Q: What does PET-OMat-S (machine-learned potential) give for TaNbMo₂Co₁₂ (space group P-6m2, hexagonal) (+1% biaxial (0001) strain at constant perpendicular cell length)?
A: The energy relative to the unstrained cell is 4.066 meV/atom and the mean in-plane stress, positive in tension is 5.404 GPa.

Q: What does DFT-LDA give for alpha-GaPO4 (space group P3121) (+3.6% biaxial strain in the (0001) plane, other dimensions held) (remark: doubtful)?
A: The hole mass (harmonic mean over directions) is 5.632 m_e.

Q: What does r²SCAN+rVV10 give for BiTaSe₄ (space group Cmmm, orthorhombic)?
A: The density of states within about 0.2 eV of the Fermi level is 0.163 states/eV per atom.

Task: estimate the DFT-LDA result for CsSc3Au2Te6 (space group C2/m).
Answer: lattice constant a 17.29 Å, lattice constant b 4.146 Å, lattice constant c 10.33 Å, density 6.855 g/cm³, mean distance to the nearest neighbour 2.855 Å and β of the conventional cell 110.9 °

Q: What does optB88-vdW give for WMo₂ (space group P-3m1, trigonal)?
A: The density of states within about 0.2 eV of the Fermi level is 0.591 states/eV per atom and the mean Fermi velocity is 7.371 10⁵ m/s.

Q: What does PET-OMAD-S (machine-learned potential) give for Ti₆InAlC₂ (space group P4/mmm, tetragonal)?
A: The lowest optical phonon at the zone centre (negative if imaginary) is 130.0 cm⁻¹.

Experimentally, MnFe2O4 (Fd-3m) has an ordered moment of 4.6 μB (spinel, powder, for Mn, 4.2 K, mean over tetrahedral A site, about 81% Mn, rest Fe, neutron diffraction).
Q: What does r²SCAN give for MnFe₂O₄ (space group Fd-3m, cubic)?
A: The density of states within about 0.4 eV of the Fermi level is 1.004 states/eV per atom, the spin polarisation near the Fermi level is 6.16 % and the largest spin moment on one atom is 4.143 μB.

Task: estimate the GGA-PBEsol result for InGaAlN₃ (space group P6₃mc, hexagonal).
Answer: hole mass (harmonic mean over directions) 0.595 m_e, shear modulus (Hill average) 83.09 GPa, Young's modulus (Hill average) 214.1 GPa, elastic constant C11 283.7 GPa and elastic constant C12 112.8 GPa

Q: What does GGA-PBE give for L12 Ni₃Fe ((001)-plane biaxial strain: +2%)?
A: The density is 8.521 g/cm³, the mean distance to the nearest neighbour is 2.502 Å, the shortest distance from Ni to its first shell of neighbours is 2.502 Å, the longest distance from Ni to its first shell of neighbours is 2.556 Å and the strain normal to the (001) plane is -2.353 %.

Q: What does HSE06+D3(BJ) give for AgAu₂N (space group P4/mmm, tetragonal)?
A: The calculated smallest direct gap is 1.102 eV.

Task: estimate the WC result for KBr (space group Pm-3m) (remark: doubtful: it includes the strain energy of another functional's geometry).
Answer: energy relative to the rocksalt structure 38.34 meV/atom

Q: What does PET-OMat-S (machine-learned potential) give for CaIn2 (space group P63/mmc) (+1% biaxial strain in the (10-10) plane)?
A: The energy relative to the unstrained cell is 1.194 meV/atom and the mean in-plane stress, positive in tension is 0.677 GPa.

Task: estimate the BLYP result for Ti₂Nb₂VN₅ (space group I4mm, tetragonal) (+2% biaxial (100) strain at constant perpendicular cell length).
Answer: density of states within about 0.2 eV of the Fermi level 0.602 states/eV per atom and mean in-plane stress, positive in tension 10.45 GPa

Q: What does r²SCAN give for NaInTe2 (space group I4/mcm) (at 2 GPa)?
A: The hole mass (harmonic mean over directions) is 0.484 m_e.

Task: estimate the DFT-LDA result for a 2D form of CdI₂.
Answer: ionization potential 6.41 eV

Task: estimate the GGA-PBEsol result for LaGa₂ (space group P6/mmm, hexagonal) (at the lattice parameters of LaCu₂).
Answer: mean distance to the nearest neighbour 2.674 Å and mean distance from the Ga site to its 3 nearest neighbours 2.465 Å

Q: What does DFT-LDA give for tetragonal ZrOS (space group P4/nmm) (+1.5% biaxial strain in the (001) plane, other dimensions held)?
A: The calculated band gap is 0.76 eV.

In the lab, Sn (tetragonal, I41/amd) shows a Poisson's ratio of 0.33 (298 K).
Q: What does GGA-PBEsol give for bct Sn (space group I4/mmm)?
A: The elastic constant C13 is 53.34 GPa, the elastic constant C33 is 69.96 GPa, the elastic constant C44 is 16.65 GPa and the Poisson's ratio (Hill average) is 0.396.

Task: estimate the GGA-PBE result for YSc₂AlN₄ (space group R3m, rhombohedral).
Answer: formation energy -1.55 eV/atom

Task: estimate the GFN1-xTB (tight binding) result for SnSi₄CGe₄ (space group R3m, rhombohedral).
Answer: density of states within about 0.2 eV of the Fermi level 0.142 states/eV per atom

Task: estimate the vdW-DF-cx+U result for TiCrO₂Br₂ (space group Pmm2, orthorhombic) (at the lattice parameters of TiCrO₂Cl₂).
Answer: density of states within about 0.2 eV of the Fermi level 0.528 states/eV per atom, spin polarisation near the Fermi level 100 % and largest spin moment on one atom 3.114 μB

In experiments on HgGa2S4 (I-4), the volume is 22.21 Å³/atom (diffraction).
Q: What does PET-MAD-S 1.6+D3(BJ) (machine-learned potential) give for HgGa₂S₄ (space group Ama2, orthorhombic)?
A: The volume is 22.5 Å³/atom.

Task: estimate the revPBE+D3(BJ) result for NaInO₂ (space group R-3m, rhombohedral) (-2% [11-20] uniaxial strain) (remark: doubtful).
Answer: hole mass (harmonic mean over directions) 1.493 m_e

Experimentally, Ge2SSe (alloy, Pnma) has a band gap of 1.28 eV (optical absorption).
Task: estimate the HSE06@PBE result for Ge2SSe (space group Pmc21).
Answer: calculated band gap 1.37 eV

Q: What does r²SCAN give for SrMgVO₄ (space group I4mm, tetragonal)?
A: The magnetic moment is 0.14 μB/atom.

Q: What does GGA-PBEsol give for ScBP₂ (space group Amm2, orthorhombic) (pressure: 12 GPa)?
A: The density of states within about 0.4 eV of the Fermi level is 0.230 states/eV per atom.

Task: estimate the DFT-LDA result for Mg₂SiGeO₆ (space group R3, rhombohedral).
Answer: lowest optical phonon at the zone centre (negative if imaginary) 251.8 cm⁻¹, mean electronic relative permittivity 3.353, long-wavelength refractive index (mean over directions) 1.831 and birefringence (extraordinary less ordinary index) -0.075

Q: What does HSE give for CoSnS₃ (space group R3c, rhombohedral) (FM spin arrangement)?
A: The largest spin moment on one atom is 1.277 μB.

Task: estimate the GGA-PBE result for Ag₂TeO₃ (space group C2/m, monoclinic) (-2% [100] uniaxial strain).
Answer: calculated band gap 0.95 eV

When unstrained LaGaO3 (R-3c) is measured, the volume is 11.91 Å³/atom (diffraction).
Q: What does GGA-PBE give for rhombohedral LaGaO₃ (space group R-3c, rhombohedral) (+1.5% [0001] uniaxial strain)?
A: The volume is 12.3 Å³/atom.

Task: estimate the GGA-PBEsol result for HfWN₂ (space group P-3m1, trigonal) (remark: doubtful).
Answer: mean Fermi velocity 4.077 10⁵ m/s

Q: What does GGA-PBEsol give for LuScTa₂O₈ (space group P2, monoclinic)?
A: The lattice constant a is 4.889 Å, the lattice constant b is 5.677 Å, the lattice constant c is 5.146 Å, the density is 8.259 g/cm³, the mean distance to the nearest neighbour is 1.962 Å and the β of the conventional cell is 92.42 °.